DFT results

- TiSi [Cmmm]: LDA (remark: without LO-TO splitting) highest optical phonon frequency at Γ 370 1/cm
- TiVO4 [Pmn21]: HSE03 maximum spin magnetic moment on a single atom 0.764 Bohr magnetons
- FeSi-type RuSi: LDA calculated minimum direct band gap 0.336 eV; vs observed: band gap = 0.26 eV (electrical transport)
- CuMgO2 [Pm]: PBE calculated VBM–CBM gap 0.0 eV
- ordered PdGe0.25Si0.75 [Pmc21]: SevenNet-0 (machine-learned potential) (remark: doubtful: it relaxed to a cell whose proportions differ from the given one's by over 8%) formation enthalpy -0.5 eV per atom
- ordered Cd0.625Hg0.375S0.875Se0.125 [R3m]: Stillinger-Weber (force field) min. optical phonon freq. at Γ (imag. as negative) 26.39 1/cm
- Mo4WZrN6 [P3m1], +1.2% uniaxial strain along [1-100]: PBEsol mean atomic volume 10 Å³ per atom
- HgZnO2 [P3m1], on the lattice of CdZnO2: PBE0 (remark: doubtful: the run may have ended in a false, metastable or unconverged electronic or spin state) calculated minimum direct band gap 0.529 eV
- CdPbSeTe [R3m], at 8 GPa: RPBE min. optical phonon freq. at Γ (imag. as negative) 80.06 1/cm
- ordered ZrSi0.5Ge0.5 [Pmn21], -1% biaxial strain in the (001) plane: LDA mean atomic volume 17 Å³ per atom
- GeTiCSn [R3m]: MACE-MPA-0 (machine-learned potential) (remark: doubtful: it includes the strain energy of another functional's geometry) formation enthalpy 0.2 eV per atom
- In4Sb2STe8 [C2/m], on the lattice of Bi4Sb2STe8: LDA (remark: doubtful) density of states within about 0.4 eV of the Fermi energy 0.174 states/eV per atom
- SnPbGeTe4, 2D sheet, +1.6% biaxial strain in its plane: r2SCAN (remark: doubtful) electron work function 5.4 eV
- AuZr2 [I4/mmm]: MACE-MPA-0 (machine-learned potential) (remark: without LO-TO splitting) highest optical phonon frequency at Γ 208 1/cm
- Ba2ZrHfO6 [P4/mmm]: PBE mean atomic volume 15 Å³ per atom
- Pb3ZrTi2O9 [P4mm], +0.75% biaxial strain in the (001) plane: PBE effective mass of electrons 0.95 m₀
- VBiSi2S2 [P4mm]: PBEsol magnetic moment 0.1 μB/atom
- Al3NiW [I4mm]: PBE mean atomic volume 14 Å³ per atom
- ordered PbHf0.5Ti0.5O3 [Amm2]: PBE+U hole effective mass (harmonic mean over directions) 0.559 m₀
- Sb2S3 [R-3m]: PBE+D3(BJ) (remark: without LO-TO splitting) highest optical phonon frequency at Γ 289 1/cm
- Au5Pt3 [P4mm]: EAM (force field) Hill shear modulus 32.80 GPa, aggregate Young's modulus Y (VRH) 92.80 GPa, elastic stiffness constant C11 266.6 GPa, elastic stiffness constant C12 145.7 GPa, elastic stiffness constant C13 162.9 GPa, elastic stiffness constant C33 185.8 GPa
- FeCdO2 [Pmmm]: MACE-MPA-0 (machine-learned potential) (remark: doubtful) maximum phonon frequency at Γ (simulation cell) 494.1 1/cm
- WTa [Cmmm]: r2SCAN density of states within about 0.2 eV of the Fermi energy 0.723 states/eV per atom, average Fermi velocity 6.502 10⁵ m/s, Hill shear modulus 70.49 GPa, aggregate Young's modulus Y (VRH) 193.6 GPa, polycrystalline Poisson's ratio ν (Hill average) 0.373, longitudinal wave speed cL in a polycrystal 4.399 km s⁻¹
- luzonite-type In0.75Ga0.25As [P-43m], -3% uniaxial strain along [110]: PET-OMAD-S (machine-learned potential) ΔE vs. the undeformed cell 5.744 meV per atom, uniaxial stress (tension positive) -2.285 GPa
- In3AlSb4 [Pmm2], -0.75% biaxial strain in the (100) plane: PBEsol ΔE vs. the undeformed cell 1.352 meV per atom, mean in-plane stress (negative in compression) -0.682 GPa
- L10 FeNi, +2% biaxial strain in the (110) plane: PET-OMat-S (machine-learned potential) mean atomic volume 11 Å³ per atom; vs observed: unstrained FeNi (P4/mmm): volume = 11.49 Å³/atom (diffraction)
- CsLiSnN2 [P-4m2], +0.5% biaxial strain in the (001) plane: PBEsol hole effective mass (harmonic mean over directions) 1.523 m₀, ΔE vs. the undeformed cell 0.308 meV per atom, mean in-plane stress (negative in compression) 0.645 GPa
- InAlO3, sheet: PBEsol+SOC hole effective mass (harmonic mean over directions) 5.018 m₀
- TiSiO4 [P21/c]: PBEsol+U calculated VBM–CBM gap 2.0 eV
- hawleyite (CdS): GW (G0W0@LDA) calculated minimum direct band gap 1.992 eV; vs observed: band gap = 2.5 eV (β, zincblende)
- vacancy-ordered double perovskite PtCs2I6: r2SCAN calculated minimum direct band gap 0.768 eV; vs observed: optical gap = 1.3 eV (powder, UV-vis-NIR with integrating sphere)
- ScHfCu2 [P4/mmm], -0.5% uniaxial strain along [100]: PBE density of states within about 0.2 eV of the Fermi energy 1.141 states/eV per atom, ΔE vs. the undeformed cell 0.037 meV per atom, uniaxial stress (tension positive) -0.241 GPa